With optPBE-vdW, we obtain for the Y-Au-In compound Y2Au2In (Cmmm, No. 65) (remark: without LO-TO splitting) a highest Γ-point phonon frequency of 147 1/cm.
With DFT-LDA, we obtain for Mg6SSe2Te3 (Pm) (-1.2% biaxial strain in the (100) plane) a calculated direct gap Eg,dir of 1.979 eV.
With r²SCAN, we obtain for InAlN2 (P3m1) a V/N of 13 Å³ per atom.
Calculations on In4AlPAs4 (R3m, No. 160) (-3% strain applied along the [11-20] axis) with PET-OMat-S (machine-learned potential) yield a V/N of 27 Å³ per atom.
Calculations on the Ti-Rh-Co-Ni compound TiRhCoNi (Pmmm, No. 47) with DFT-LDA (remark: doubtful: it includes the strain energy of another functional's geometry) yield a mixing energy relative to TiRhCo2 and TiRhNi2 in the P4/mmm structure of 33.60 meV atom⁻¹.
Calculations on the yttrium scandium copper oxide YSc2Cu3O6 (C2/m, No. 12) with MACE-MPA-0 (machine-learned potential) yield a transverse wave speed cT in a polycrystalline solid of 2.901 km s⁻¹ and a Debye temperature from elastic wave velocities of 403.3 K.
Calculations on the Hf-Ti-Mo-Ag compound HfTiMoAg (P4mm, No. 99) with TM yield an E_form of -0.1 eV/atom.
With r2SCAN+rVV10, we obtain for germanane (GeH) (P-3m1, No. 164) (keeping the SiH lattice) a ⟨dNN⟩ of 1.530 angstrom and a mean radius of the first coordination shell around the germanium site of 1.530 angstrom.
Calculations on the magnesium telluride MgTe (Fm-3m, No. 225) with r²SCAN yield a V/N of 26 Å³ per atom. Measurements on MgTe (P63mc) find a volume of 32.42 Å³/atom (diffraction).
Calculations on the titanium tin selenide TiSn2Se6 (C2/m, No. 12) ((001)-plane biaxial strain: -1%) with rVV10 yield a wavenumber of the lowest-lying optical phonon at the Brillouin zone centre (negative if imaginary) of -76.98 1/cm.
Calculations on VWS2Te2 (P3m1, No. 156) with rVV10 yield a total magnetic moment per atom of 0.1 Bohr magnetons per atom.
With r²SCAN, we obtain for Au2In2BiSb (P-4m2) (+2% biaxial strain in the (001) plane) (remark: without LO-TO splitting) a highest Γ-point phonon frequency of 128 1/cm.
With MACE-MPA-0 (machine-learned potential), we obtain for the scandium cobalt aluminum germanide Sc3CoAl3Ge2 (P-62m, No. 189) a V/N of 17 Å³ per atom.
Calculations on Mo3AsP2 (P-62c, No. 190) with GGA-PBEsol yield a V/N of 15 Å³ per atom.
With GGA-PBEsol, we obtain for the Ti-Zn-In compound TiZnIn2 (P4/mmm, No. 123) (keeping the ScZnIn2 lattice) a calculated band-gap energy of 0.0 eV.
Calculations on the cadmium mercury telluride CdHg3Te4 (Pmm2, No. 25) with r²SCAN (remark: without LO-TO splitting) yield a highest Γ-point phonon frequency of 146 1/cm.
Calculations on Ga5PAsSb3 (R3m, No. 160) with GGA-PBEsol yield an E_form of -0.2 eV/atom.
With MS-PBEl, we obtain for Zr3C2N (I4/mmm, No. 139) an E_form of -1.2 eV/atom.
Calculations on the tantalum phosphide TaP (I4_1md, No. 109) ((001)-plane biaxial strain: +0.8%) with DFT-LDA yield a V/N of 15 Å³ per atom.
With PBE0+SOC, we obtain for CsVN2 (Fd-3m) a calculated band-gap energy of 1.9 eV.
With r²SCAN, we obtain for the gallium aluminum nitride GaAl2N3 (I4/mmm, No. 139) (remark: without LO-TO splitting) a highest Γ-point phonon frequency of 745 1/cm.
With GGA-PBEsol, we obtain for Cu3Sc3SiSe8 (P-4, No. 81) ((001)-plane biaxial strain: -1.2%) a strain energy of 0.486 meV atom⁻¹ and a mean in-plane stress (negative in compression) of -0.278 GPa.
With AM05, we obtain for the W-Co-Pt compound W2CoPt (Pmm2, No. 25) a mean density of states in a window of roughly ±0.2 eV centred on EF of 0.575 states/eV per atom and a mean Fermi velocity ⟨vF⟩ of 4.492 10⁵ m/s.
With r²SCAN, we obtain for pseudobrookite-type Al2TiO5 (+1% strain applied along the [001] axis) a cell parameter a of 3.577 angstrom, a length of lattice vector b of 9.340 angstrom, a lattice parameter c of 9.767 angstrom, a calculated density of 3.701 g/cm3, a ⟨dNN⟩ of 1.847 angstrom and a shortest Ti nearest-neighbour distance of 1.834 angstrom. As measured, Al2TiO5 (orthorhombic pseudobrookite type, Cmcm) has a = 3.593, b = 9.431, c = 9.637 Å (powder, 300 K, Cmcm setting, time-of-flight neutron diffraction, on the paper's own axes). As measured, unstrained Al2TiO5 (orthorhombic, Cmcm) has a density of 3.67 g/cm³ (298 K).
Calculations on Ag2POF5 (Imm2, No. 44) with GW (G0W0@r2SCAN) yield a calculated direct gap Eg,dir of 5.314 eV.
Calculations on the Be-Pd compound Be5Pd (F-43m, No. 216) with TPSS yield a mean density of states in a window of roughly ±0.2 eV centred on EF of 0.150 states/eV per atom.
With HSE, we obtain for Mg2Pb3S5 (R-3m) (-1% uniaxial strain along [1-100]) a V/N of 23 Å³ per atom.
Calculations on wurtzite CdO (+2% strain applied along the [1-100] axis) with r²SCAN (remark: without LO-TO splitting) yield a highest Γ-point phonon frequency of 423 1/cm. Experiment gives unstrained CdO (rocksalt, Fm-3m) a highest zone-centre phonon of 262 cm⁻¹ (infrared measurements).
Calculations on Mn2RuAl3 (P4/mmm) with GGA-PBEsol yield a total magnetic moment per atom of 0.7 Bohr magnetons per atom.
Calculations on CuGa3P2Te2 (P-4m2) with PET-MAD-S 1.6 (machine-learned potential) yield a modulus of rigidity (Hill average) of 36.50 GPa, a Young's modulus (Voigt–Reuss–Hill average) of 91.83 GPa, an elastic stiffness c11 of 116.8 GPa, an elastic stiffness c12 of 25.00 GPa, an elastic stiffness c13 of 46.45 GPa and an elastic stiffness c33 of 99.90 GPa.
Calculations on V2Ni2PtPd (Pmm2) with DFT-LDA yield a mean density of states in a window of roughly ±0.2 eV centred on EF of 0.855 states/eV per atom.
With GGA-PBEsol, we obtain for the Ti-Co-Al compound TiCo2Al (Fm-3m, No. 225) (keeping the TiAg2Al lattice) (remark: without LO-TO splitting) a highest Γ-point phonon frequency of 193 1/cm.